Calculated properties

Task: estimate the DFT-HSE06 result for rhombohedral KIrSe2 (R-3m) (on the lattice of KIrS2).
Answer: theoretical Eg (direct) 2.213 eV, shear modulus (VRH average) 46.09 GPa, Hill Young's modulus EH 121.9 GPa, elastic constant C11 225.1 GPa, elastic constant C12 91.29 GPa and elastic constant C13 84.37 GPa

Task: estimate the DFT-HSE06 result for HgZn4Se2Te3 (R3m).
Answer: theoretical energy band gap 0.6 eV

Q: What does r²SCAN+D3(BJ) give for C26H16O2 (P21/c)?
A: The shortest C–X distance (X in the first shell) is 1.077 Å and the distance from C to its farthest first-shell neighbor is 1.445 Å.

Experiment gives MnB2 (P6/mmm) an ordered moment of 2.6 μB (powder, for Mn, neutron diffraction).
Task: estimate the DFT-HSE06 result for AlB2-type manganese diboride (remark: not the ground state; doubtful: it relaxed to a cell whose proportions differ from the given one's by over 8%).
Answer: mean density of states in a window of roughly ±0.2 eV centred on EF 0.293 states/eV per atom, spin polarization P close to the Fermi level 24.70 % and highest spin magnetic moment among all atomic sites 3.987 μB

Task: estimate the DFT-r2SCAN result for tetragonal Mo2RhAl (P4/mmm).
Answer: elastic Debye temperature θD 451.4 K

Q: What does SevenNet-l3i5 (machine-learned potential) give for monoclinic Ti6C3N2 (C2/m)?
A: The softest optical mode frequency at q = 0 (negative if unstable) is 212.0 cm^-1.

In experiments on unstrained In2Si2O7 (C2/m), the density is 5112 kg/m³.
Task: estimate the DFT-r2SCAN result for monoclinic indium disilicate (P21/m) (+0.75% uniaxial strain along [100]).
Answer: unit-cell parameter a 4.986 Å, b-axis lattice constant 7.682 Å, lattice constant c 7.217 Å, ρ 5.079 g/cm^3, avg. NN distance rNN 1.714 Å and shortest In–X distance (X in the first shell) 2.131 Å

Q: What does DFT-PBEsol give for orthorhombic CoNiInSb (Pmma) (+3% biaxial strain in the (100) plane, other dimensions held)?
A: The mean density of states in a window of roughly ±0.2 eV centred on EF is 0.727 states/eV per atom, the spin polarization P close to the Fermi level is -33.14 %, the highest spin magnetic moment among all atomic sites is 0.863 μB, the E_strained − E_unstrained is 22.41 meV per atom and the mean biaxial stress (tension positive) is 6.833 GPa.